When neutral Au_i in fcc gold (27-atom simulation cell, with respect to the elemental phases) is calculated with PET-OMat-S (machine-learned potential) (remark: doubtful: the cell, or its vacuum, may be too small for this result), the E_form is 4.64 eV. We ran r²SCAN on a (10-10) film of Hf (about 11 Å thick, with W for the outermost Hf) and found that its density of states within about 0.2 eV of the Fermi energy is 1.311 states/eV per atom. When an alpha-strontium disilicide(001) slab (6.5 Å thick layer) is calculated with WC, the workfunction is 3.18 eV. We ran PBEsol on a HfZr2N3(10-10) slab (P-3m1) (8.3 Å thick layer) and found that its workfunction is 3.81 eV. When lanthanum copper oxyselenide (LaCuOSe) (P4/nmm) is calculated with vdW-DF-C09, the atomic volume is 17.7 Å³ per atom. Experimentally, it has a volume of 18.19 Å³/atom (diffraction). We ran r²SCAN on a HfTi2N3(110) slab (I4/mmm) (8.7 Å thick layer) (remark: doubtful: it includes the strain energy of another functional's geometry) and found that its specific surface energy is 1.56 J/m^2. We ran PBEsol on the (100) facet of tin dioxide (SnO2) (I4/m) (10.7 Å thick layer) and found that its mean NN distance is 2.036 Å, its distance between the top and bottom atomic planes of the slab is 10.32 Å and its minimum atomic pair distance r_min is 1.992 Å. When a Ga4AlAs5(010) slab (Cm) (6.1 Å thick layer) is calculated with PBE, the EA is 4.74 eV. When a SnSSe(110) slab (I41md) (5.3 Å thick layer) is calculated with PBEsol, the specific surface energy is 0.34 J/m^2. We ran PBEsol on C15 HfFe2 (Fd-3m) and found that its density of states within about 0.4 eV of the Fermi energy is 0.751 states/eV per atom, its spin polarisation near the Fermi level is -7.16 % and its maximum local spin moment is 1.864 μB. When Ga substituting for Zn in NaZnAs (P4/nmm) (1 in 8) is calculated with PBEsol (remark: doubtful), the energy of substitution is 0.50 eV. We ran SCAN on an In2GaPSb2(010) slab (Imm2) (6.7 Å thick layer) and found that its workfunction is 4.71 eV.